First-principles data

1. GaCu2Sr (R-3m): r2SCAN degree of current spin polarization (negative when minority-spin dominated) 0.00 %, minimum plasma frequency over all directions 2.39 eV, intraband plasma frequency maximised over crystal directions 6.87 eV, ρ_0λ 12.6 10⁻¹⁶ Ω m², ρ × λ (best axis) 9.2 10⁻¹⁶ Ω m², ρλ figure of merit along the least favorable axis 47.3 10⁻¹⁶ Ω m²
2. Bi4Si3O12 (I-43d): HSE06 theoretical minimum direct band gap 5.40 eV, theoretical E_g^SOC 4.73 eV [lab value: optical gap = 4.35 eV (single crystal, transmission cut-off wavelength)]